[LDA] Ti3Sn in Pm-3m: volume per atom = 16.8 Å^3/atom
[r²SCAN] ScWMo4 in C2/m, uniaxial strain ε = -1% along [001]: volume per atom = 16.2 Å^3/atom
[HSE06] In6AsP5 in P31m: volume per atom = 26.1 Å^3/atom
[PBEsol] PbTa2O6 in Pmma: volume per atom = 14.3 Å^3/atom
[PBEsol] Sc9Al3N2 in P-3m1: volume per atom = 18.1 Å^3/atom
[PBEsol] K2TiN2 in P-3m1, (0001)-plane biaxial strain: +1.2%: volume per atom = 18.3 Å^3/atom
[r²SCAN+rVV10] Ni12In3Sn in P4/mmm: volume per atom = 12.5 Å^3/atom
[r²SCAN] TiW4 in I4/m: volume per atom = 15.8 Å^3/atom
[r²SCAN] ordered W1.5Mo1.5Pt in P-4m2, (001)-plane biaxial strain: +1.2%: volume per atom = 15.7 Å^3/atom
[r²SCAN] Zr4GaCdC2 in P-6m2: volume per atom = 17.7 Å^3/atom
[PBEsol] CeCu2P2 in I4/mmm: volume per atom = 15.5 Å^3/atom
[r²SCAN] CsGeBiI6 in P-31c: volume per atom = 51.5 Å^3/atom
[AM05] Mg4AgAl3 in P4/mmm: volume per atom = 18.8 Å^3/atom
[r²SCAN] Y3PSb2 in P-3m1: volume per atom = 27.4 Å^3/atom
[r²SCAN] ZnScPdNi in F-43m: volume per atom = 14.7 Å^3/atom
[PET-OMat-S (machine-learned potential)] Ru2CoNiAl4 in P4mm: volume per atom = 12.8 Å^3/atom
[PET-OMAD-S+D3(BJ) (machine-learned potential)] PbCd3S4 in Cm: volume per atom = 24.8 Å^3/atom
[HSE06] Cs2MgSnS4 in I-42m: volume per atom = 30.5 Å^3/atom
[PBEsol] Cu2CoS3 in Pmmn: volume per atom = 17.5 Å^3/atom
[r²SCAN+D3(BJ)] H8TiN2F6 in P-3m1, at p = 1 GPa: volume per atom = 7.9 Å^3/atom; vs observed: H8TiN2F6 (P-3m1) at ambient pressure: volume 8.39 Å³/atom (diffraction)
[MACE-MPA-0 (machine-learned potential)] Ba2TlNbO6 in C2/m: volume per atom = 15.7 Å^3/atom
[HSE06] KC2N2I in C2/m, uniaxial strain ε = +2% along [010]: volume per atom = 27.0 Å^3/atom
[r²SCAN] Ga2BPAs2 in Imm2: volume per atom = 18.6 Å^3/atom
[rev-vdW-DF2] cinnabar (HgS), at p = 0.5 GPa: volume per atom = 23.7 Å^3/atom; vs observed: HgS (P3221) at ambient pressure: volume 23.55 Å³/atom (diffraction)
[PET-OMAD-S (machine-learned potential)] kesterite Cu2ZnGeTe4, at p = 1.5 GPa: volume per atom = 26.1 Å^3/atom
[PBEsol] AgNi8In3 in R3m: volume per atom = 13.1 Å^3/atom
[r²SCAN] HfTiP in P-62m: volume per atom = 16.0 Å^3/atom
[HSE06] AlSbSSe3 in P1: volume per atom = 30.1 Å^3/atom
[HSE06] Ta3Pd in Cmmm, at p = 12 GPa: volume per atom = 16.2 Å^3/atom
[PBEsol] Pt5Pd2Zn in I4/mmm, (100)-plane biaxial strain: -2.4%: volume per atom = 14.4 Å^3/atom
[HSE06] infinite-layer SrCuO2 in P4/mmm, uniaxial strain ε = +0.75% along [001]: volume per atom = 13.3 Å^3/atom
[HSEsol] Pt2PdTeSe5 in Cm: volume per atom = 20.6 Å^3/atom